1. ordered In0.25Al0.75P0.25As0.75 in Cm: PBE unit-cell edge length a 7.083 Å, unit cell dimension b 4.090 Å, c-axis length 26.86 Å
2. ordered W0.75Mo0.25SSe in Pmm2: rev-vdW-DF2 unit-cell edge length a 3.234 Å, unit cell dimension b 12.72 Å, c-axis length 5.603 Å
3. MoSSe in P-3m1, Re_Mo defect, (0001) biaxial strain ε∥ = -3% (ordered-cell indexing), 1 of 8 sublattice sites: PBE+D3(BJ) unit-cell edge length a 3.115 Å, c-axis length 12.52 Å, mean dopant-site bond length (CN = 6) 2.449 Å, lattice volume change on a per-atom basis -0.364 %
4. tetragonal WSi2 in I4/mmm: PBEsol unit-cell edge length a 3.206 Å, c-axis length 7.828 Å, calculated density 9.905 g/cm3, avg. NN distance rNN 2.599 Å, shortest interatomic distance 2.593 Å; vs experiment: a = 3.211, c = 7.868 Å (C11), density 9.87 g/cm³ (tetragonal, theoretical density)
5. MoAlB MAB phase in Cmcm: r2SCAN unit-cell edge length a 3.204 Å, unit cell dimension b 13.97 Å, c-axis length 3.100 Å; vs experiment: a = 3.212, b = 13.985, c = 3.102 Å (diffraction, on the paper's own axes)
6. Pt5Rh3 in I4/mmm: PBEsol unit-cell edge length a 5.471 Å, c-axis length 7.725 Å
7. Sn2GeSe6, 2D slab: PBE unit-cell edge length a 3.787 Å, unit cell dimension b 19.68 Å, avg. NN distance rNN 2.657 Å, distance between the outermost atomic planes 3.237 Å, average distance from Se to its 3 nearest neighbors 2.691 Å
8. AlPS4 in P222: PBE+D3(BJ) unit-cell edge length a 5.637 Å, unit cell dimension b 5.640 Å, c-axis length 9.200 Å; vs experiment: a = 5.61, b = 5.67, c = 9.05 Å (diffraction, on the paper's own axes)